First-principles data

Task: estimate the SevenNet-l3i5 (machine-learned potential) result for KLiTa2O6 in R3 (+1% uniaxial strain along [0001]).
Answer: energy relative to the unstrained cell 0.717 meV/atom and uniaxial stress, positive in tension 1.792 GPa

Q: What does DFT (r2SCAN) give for W2Ti2Si3Ge in Pm (remark: doubtful: it includes the strain energy of another functional's geometry)?
A: The formation energy is -0.19 eV/atom.

Task: estimate the DFT (PBEsol) result for Ca3F2Br4 in I4/mmm.
Answer: hole mass (harmonic mean over directions) 1.998 m_e

Q: What does DFT (PBEsol) give for ordered Sn0.5Ge0.5Se in R-3m (-0.5% biaxial strain in the (0001) plane)?
A: The energy relative to the unstrained cell is 0.411 meV/atom and the mean in-plane stress, positive in tension is -0.476 GPa.

Task: estimate the DFT (PBE) result for ScCu2InO4 in P2/m.
Answer: shortest distance from In to its first shell of neighbours 2.197 Å and longest distance from In to its first shell of neighbours 2.231 Å

Q: What does DFT (PBEsol) give for Lu2ScInN4 in I-4m2?
A: The electron effective mass is 0.24 m_e.

Q: What does PET-OMat-S (machine-learned potential) give for TaWNi6 in P-6m2?
A: The formation energy is -0.18 eV/atom.

Task: estimate the DFT (PBEsol) result for CsCuSe2 in Cmcm.
Answer: electron effective mass 0.49 m_e

Q: What does DFT (PBEsol) give for Na3ZnCl5 in I4/mcm?
A: The volume is 22.5 Å³/atom.

Q: What does PET-MAD-S 1.6+D3(BJ) (machine-learned potential) give for AlBNP in P-6m2 (-1.5% uniaxial strain along [11-20])?
A: The energy relative to the unstrained cell is 4.164 meV/atom and the uniaxial stress, positive in tension is -6.190 GPa.

Q: What does PBE+D3(BJ) give for TiWMo2Se6Te2 in Cm?
A: The density of states within about 0.4 eV of the Fermi level is 0.370 states/eV per atom.

Q: What does DFT (PBE) give for GeSc2Se2Te2 in Imm2 (-1% uniaxial strain along [001])?
A: The volume is 26.5 Å³/atom.

Q: What does DFT (PBEsol) give for Ru2GeSi in Pmn21?
A: The volume is 13.9 Å³/atom.

Q: What does DFT (PBEsol) give for Ni3Cu3Sn2 in Pmm2 (+0.5% uniaxial strain along [001])?
A: The density of states within about 0.2 eV of the Fermi level is 0.513 states/eV per atom, the energy relative to the unstrained cell is 0.114 meV/atom and the uniaxial stress, positive in tension is 0.579 GPa.

Task: estimate the vdW-DF-cx result for chalcopyrite MgSiN2 (+0.8% uniaxial strain along [001]) (remark: doubtful: it includes the strain energy of another functional's geometry).
Answer: energy relative to the unstrained cell 0.650 meV/atom

Q: What does DFT (PBEsol) give for InGa3Al2N6 in Cm (-1% biaxial strain in the (001) plane)?
A: The calculated smallest direct gap is 1.645 eV.

Q: What does DFT (LDA) give for Y2NF2Br in P-6m2 (at 4.5 GPa)?
A: The calculated band gap is 2.43 eV.

Task: estimate the LAK result for MoZrN2 in P6_3/mmc.
Answer: volume 11.3 Å³/atom

Task: estimate the DFT (LDA) result for 1T-HfS2 in P-3m1.
Answer: volume 20.3 Å³/atom

Task: estimate the DFT (LDA) result for B2 MnRh.
Answer: magnetic moment 1.98 μB/atom

Task: estimate the GFN1-xTB (tight binding) result for B2NP in P3m1.
Answer: lowest optical phonon at the zone centre (negative if imaginary) -134.1 cm⁻¹

Q: What does SevenNet-l3i5 (machine-learned potential) give for TiTaNbC3 in Pm?
A: The formation energy is -0.73 eV/atom.

Task: estimate the rSCAN result for ScInSi2O7 in C2 (+2% uniaxial strain along [010]).
Answer: calculated band gap 3.94 eV

In the lab, unstrained GaAs (zincblende, F-43m) shows a band gap of 1.42 eV (300 K, spectroscopic ellipsometry).
Task: estimate the GW (G₀W₀@PBEsol) result for zinc-blende GaAs in F-43m (-1.5% biaxial strain in the (001) plane).
Answer: calculated smallest direct gap 1.383 eV